With PBEsol, we obtain for IrGa2O6 (space group Pnnm) (-1% uniaxial strain along [100]) a V/N of 11 Å^3/atom. With r²SCAN+D3(BJ), we obtain for C12H14Ru (space group P212121) (at 3 GPa) a V/N of 7 Å^3/atom. Experiment gives C12H14Ru (P212121) at ambient pressure a volume of 8.68 Å³/atom (100 K, diffraction). With LDA, we obtain for Sc₂Se₄Sn (space group R-3m, rhombohedral) a V/N of 24 Å^3/atom. With r²SCAN-L, we obtain for As₂Mo (space group Cmc2₁, orthorhombic) (biaxially strained by +2% in the (001) plane) a V/N of 18 Å^3/atom. Experimentally, unstrained As2Mo (C2) has a volume of 16.77 Å³/atom (diffraction). Calculations on wadsleyite-type O₄SiZn₂ (biaxially strained by -3.6% in the (100) plane) with r2SCAN yield a V/N of 10 Å^3/atom. In the lab, unstrained O4SiZn2 (Imma) shows a volume of 9.90 Å³/atom (diffraction). With LDA, we obtain for BaSi2 (space group P4332) (at 3 GPa) a V/N of 23 Å^3/atom. Measurements on BaSi2 (P-3m1) at ambient pressure find a volume of 25.20 Å³/atom (diffraction). With rev-vdW-DF2, we obtain for 1T-Te₂V (space group P-3m1, trigonal) a V/N of 25 Å^3/atom. As measured, Te2V (C2/m) has a volume of 24.47 Å³/atom (diffraction). Calculations on monoclinic BaBiO₃ (space group C2/m, monoclinic) with LDA yield a V/N of 16 Å^3/atom. In the lab, it shows a volume of 16.51 Å³/atom (diffraction). With HSE06, we obtain for C₂N₄Sn (space group Pn-3m, cubic) a V/N of 27 Å^3/atom. With r²SCAN+D4, we obtain for C6Al2Cl10N2S4 (space group P-1) (-1% uniaxial strain along [001]) a V/N of 22 Å^3/atom. In experiments on unstrained C6Al2Cl10N2S4 (P-1), the volume is 22.63 Å³/atom (293 K, diffraction). Calculations on O₆PbSr₂Zr (space group P2₁/c, monoclinic) with SevenNet-0 (machine-learned potential) yield a V/N of 15 Å^3/atom. With r²SCAN+rVV10, we obtain for TaMnSe5 (space group P21/m) (spins alternating (010) planes) a V/N of 22 Å^3/atom. Calculations on MnPt₆Sc₄Ti (space group P-3m1, trigonal) with r2SCAN yield a V/N of 17 Å^3/atom. Calculations on thiourea (CH₄N₂S) phase VI (at p = 1.5 GPa) with HSE06+D3 yield a V/N of 10 Å^3/atom. Calculations on CaZn2As2 (space group P4/nmm) with LDA yield a V/N of 19 Å^3/atom. In experiments on CaZn2As2 (P-3m1), the volume is 21.03 Å³/atom (diffraction). Calculations on As₃BiLa₄Mg₄O₂ (space group Amm2, orthorhombic) with PBEsol yield a V/N of 21 Å^3/atom. With PBEsol, we obtain for Al₅PSb₄ (space group I-4, tetragonal) (at p = 1.5 GPa) a V/N of 27 Å^3/atom. With r2SCAN, we obtain for CoScSi₂Zr (space group C2/m, monoclinic) a V/N of 16 Å^3/atom. With HSE06, we obtain for Sr3NiSb2O9 (space group P-3m1) a V/N of 13 Å^3/atom. With LDA, we obtain for L12 Pt3In (space group Pm-3m) (+0.8% uniaxial strain along [110]) a V/N of 16 Å^3/atom. When unstrained Pt3In (Pm-3m) is measured, the volume is 15.86 Å³/atom (diffraction). With r2SCAN, we obtain for FeMnNi₃ (space group Cmcm, orthorhombic) (at p = 5 GPa) a V/N of 11 Å^3/atom. Calculations on GeNi₃Ru₃Si₅ (space group P4mm, tetragonal) with optB86b-vdW yield a V/N of 13 Å^3/atom. With SevenNet-0 (machine-learned potential), we obtain for AlNi (space group Pmmn, orthorhombic) a V/N of 12 Å^3/atom. Experiment gives AlNi (Pm-3m) a volume of 11.96 Å³/atom (diffraction). Calculations on HfN₆Y₅ (space group C2/m, monoclinic) (at p = 10 GPa) with HSE12s yield a V/N of 13 Å^3/atom. With PBEsol, we obtain for Nb₃Pt₂W₃ (space group Pmm2, orthorhombic) a V/N of 16 Å^3/atom. With r²SCAN+rVV10, we obtain for CaSb₂Sc (space group I4/mmm, tetragonal) (biaxially strained by +3.6% in the (001) plane) a V/N of 29 Å^3/atom. With PBEsol, we obtain for CMn₂ (space group C2/m, monoclinic) (↑↓↑↓ spin order) a V/N of 9 Å^3/atom. Calculations on NbMoMgC (space group P-3m1) with r2SCAN yield a V/N of 15 Å^3/atom. With PBEsol, we obtain for Co₃Pd₅ (space group P4/mmm, tetragonal) (biaxially strained by -1.5% in the (001) plane) a V/N of 13 Å^3/atom. With PBEsol, we obtain for InAl5As3P3 (space group P3m1) a V/N of 22 Å^3/atom. With HSE06, we obtain for CoNiSi₂Zr₂ (space group C2/m, monoclinic) (uniaxially strained by -0.75% along [100]) a V/N of 15 Å^3/atom. With PBEsol, we obtain for Ru₈W (space group I4/mmm, tetragonal) a V/N of 14 Å^3/atom.